Simulation summary

Within GLLB-SC, zinc-blende GeC in F-43m is found to have a computed minimum direct band gap of 4.063 eV.

Cs₂AuAsI₆ in P4/mmm was studied in LDA, where its DOS near E_F (about ±0.2 eV) equals 0.286 states/eV per atom.

NbPI in P6̄m2 was studied in MACE-MPA-0 (machine-learned potential) (remark: doubtful: it includes the strain energy of another functional's geometry), where its enthalpy of formation equals -0.29 eV atom⁻¹.

ZrSiO₄ in Imm2 (+2.4% [100]/[001] shear strain) was studied in PBE (remark: doubtful), where its harmonic average of the effective mass of holes over crystal directions equals 2.916 m0.

Within PBE, Nb₂Ta₃Ru₃ in R3̄m (pressurized to 3 GPa) is found to have a DOS near E_F (about ±0.2 eV) of 0.976 states/eV per atom.

Within PET-OMat-S (machine-learned potential), AgNiSn in I4/mmm is found to have a B_0 of 104 GPa.

Within PBE, CsCl in F4̄3m is found to have a computed energy gap of 4.36 eV. In the lab, CsCl (CsCl type, Pm-3m) shows a band gap of 8.3 eV (mostly low-temperature values).

TiNbAl6 in Cmmm was studied in r2SCAN, where its volume equals 15.7 Å³ per atom.

Within LDA, Ag₅NiSn₂ in Pmm2 is found to have a computed energy gap of 0.00 eV.

simple cubic Sb (pressurized to 1 GPa) was studied in PET-OMat-S (machine-learned potential), where its volume equals 29.1 Å³ per atom. As measured, Sb (Pm-3m) at ambient pressure has a volume of 31.55 Å³/atom (diffraction).

ScInO₃ in R3̄ ((0001) plane strained biaxially by -0.5%) was studied in PBEsol, where its static k value equals 13.3.

La₂CoHfO₆ in P4/mmm was studied in PBEsol, where its computed energy gap equals 0.00 eV.